DFT results

At the HSE06 level, NbNi5 (F-43m) (pressure: 6 GPa) shows a volume of 11.2 Å3/atom.

According to PBEsol, AgAlS2 (R-3m) has a volume of 19.2 Å3/atom. In the lab, AgAlS2 (P3m1) shows a volume of 18.14 Å³/atom (diffraction).

At the PBEsol level, Be2CdHgS4 (I-4) shows a volume of 18.7 Å3/atom.

According to LDA, W3Ru (Pm-3n) has a volume of 15.0 Å3/atom.

According to mBEEF, ScTiW4 (F-43m) has a volume of 17.3 Å3/atom.

At the LDA level, ScRh2Cu (P4/mmm) shows a volume of 13.7 Å3/atom.

At the vdW-DF3-opt2 level, Ti2CuAl2 (I4mm) shows a volume of 14.9 Å3/atom.

According to r²SCAN, NbTa2W3 (P4/mmm) has a volume of 16.8 Å3/atom.

At the MS0 level, Ca2NF (I41/amd) shows a volume of 15.7 Å3/atom.

At the HSE06 level, Sr2OsGa (R3m) shows a volume of 33.4 Å3/atom.

According to PET-OMat-S (machine-learned potential), Sn2Ge3SeTe4 (Imm2) has a volume of 29.5 Å3/atom.

According to r2SCAN+D3(BJ), SO2 (P212121) (remark: doubtful: two programs disagree under rVV10) has a volume of 17.2 Å3/atom. Measurements on SO2 (Aea2) find a volume of 18.45 Å³/atom (143 K, diffraction).

According to HSE06, Hf2WPd (P4/mmm) has a volume of 18.3 Å3/atom.

At the SOGGA level, Sn3Ge (P-4m2) shows a volume of 31.3 Å3/atom.

According to PET-OMat-S (machine-learned potential), diamond (C) has a volume of 5.7 Å3/atom. When it is measured, the volume is 5.67 Å³/atom (303 K, diffraction).

According to BEEF-vdW, WNbS2Se2 (Amm2) has a volume of 21.5 Å3/atom.

According to PBEsol, Mo2NiGa (F-43m) has a volume of 13.9 Å3/atom.

At the PBEsol level, InGaY4N6 (Cm) shows a volume of 15.6 Å3/atom.

According to PBEsol, Ba2CdB2O6 (C2/m) has a volume of 13.4 Å3/atom.

At the PET-MAD-S 1.6 (machine-learned potential) level, Ti4Si3Ge (C2/m) shows a volume of 14.9 Å3/atom.

According to HISS, Re2GaC (R3m) has a volume of 12.1 Å3/atom.

At the r²SCAN level, Ta2WRu3 (Amm2) shows a volume of 15.5 Å3/atom.

At the PBEsol level, Sn2Pb3Si3 (Cmm2) ((001) biaxial strain, ε = +0.5%) shows a volume of 30.7 Å3/atom.

At the SevenNet-l3i5 (machine-learned potential) level, La2Co4SiGe3 (Amm2) shows a volume of 17.0 Å3/atom.

At the r²SCAN level, Rb3AuI2 (I4/mmm) shows a volume of 48.2 Å3/atom.

At the LAK level, B2NP (I-42d) (at 6 GPa) shows a volume of 8.5 Å3/atom.

According to PET-MAD-S 1.6 (machine-learned potential), Ga2NP (R3m) has a volume of 15.6 Å3/atom.

At the r²SCAN level, Sn3Ge2C (I-4m2) (+1% [001] uniaxial strain) shows a volume of 24.2 Å3/atom.

At the MACE-MPA-0 (machine-learned potential) level, ZrTi3Si4 (Cm) (-1% [100] uniaxial strain) shows a volume of 15.6 Å3/atom.

At the optB88-vdW level, Ag2HgSnS4 (I-42m) shows a volume of 25.8 Å3/atom.

At the PBEsol level, Li2GeSTe2 (P3m1) shows a volume of 21.0 Å3/atom.

According to HSE06, Mn3Co4Ge (I4/mmm) ((100) biaxial strain, ε = -0.8%) (remark: doubtful) has a volume of 12.9 Å3/atom.